We ran PBE+D3(BJ) on Ga$_2$PAs(100) surface [Pmn2$_1$] (5.9 Å slab) and found that its theoretical energy band gap is 1.0 eV. Measurements on bulk Ga2PAs (alloy, F-43m) find a band gap of 2.0 eV (300 K).
We ran PBE+rVV10L on an isolated sheet of MoReS$_2$Se$_2$ [Cm] (2L) and found that its theoretical energy band gap is 0.0 eV.
When α-gallium sesquioxide(0001) surface (6.8 Å slab) is calculated with PBE0@PBE, the theoretical energy band gap is 5.2 eV. When bulk Ga2O3 (α, corundum, R-3c) is measured, the band gap is 5.1 eV.
We ran r²SCAN on CaMg$_2$Bi$_2$ [P$\bar{3}$m1] and found that its theoretical energy band gap is 1.0 eV.
When rutile-type silicon(IV) oxide(110) surface (5.9 Å slab) is calculated with HSE06@PBE, the theoretical energy band gap is 6.2 eV. Measurements on bulk SiO2 (P42/mnm) find an optical gap of 8.75 eV (single crystal, 290 K, optical absorption threshold).
When TlSe-type thallium indium selenide(101) surface (5.2 Å slab) is calculated with GGA-PBEsol, the theoretical energy band gap is 1.4 eV. In experiments on bulk TlInSe2 (I4/mcm), the band gap is 1.12 eV (thermal gap from electrical transport).
We ran GGA-PBE on trigonal tellurium(10$\bar{1}$1) surface (14.8 Å slab) and found that its theoretical energy band gap is 0.0 eV. In experiments on bulk Te (hexagonal, P3121), the band gap is 0.34 eV.
When antifluorite dimagnesium germanide(111) surface (18.4 Å slab) is calculated with GGA-PBE, the theoretical energy band gap is 0.4 eV. Experimentally, bulk Mg2Ge (Fm-3m) has a band gap of 0.74 eV (extrapolated to 0 K).
We ran PBE0 on TaNbV2O10 [Pm] and found that its theoretical energy band gap is 3.5 eV.
When a (010)-oriented film of PbBi (slab thickness of about 13 Å, indexed in the ordered cell, Pb atoms nearest the surface replaced with In) is calculated with GGA-PBEsol, the theoretical energy band gap is 0.0 eV.
When K$_2$BrI [P4/mmm] is calculated with HSE, the theoretical energy band gap is 4.1 eV.
We ran HSE on ThOS (thorium oxide sulfide) [P4/nmm] and found that its theoretical energy band gap is 2.1 eV. As measured, it has an optical gap of 2.22 eV (at an unstated temperature, by optical absorption, on a single crystal).
When α-moly disilicide(001) surface (7.9 Å slab) is calculated with LDA (VWN), the theoretical energy band gap is 0.0 eV.
When an isolated sheet of MoW$_2$Se$_3$Te$_3$ is calculated with HSE, the theoretical energy band gap is 1.9 eV.
When YbMg$_2$Sb$_2$(0001) surface [P$\bar{3}$m1] (22.2 Å slab) is calculated with GGA-PBEsol (remark: 4f levels left out), the theoretical energy band gap is 0.9 eV.
When InAl$_3$N$_4$(010) surface [Cm] (4.8 Å slab) is calculated with LDA, the theoretical energy band gap is 1.1 eV.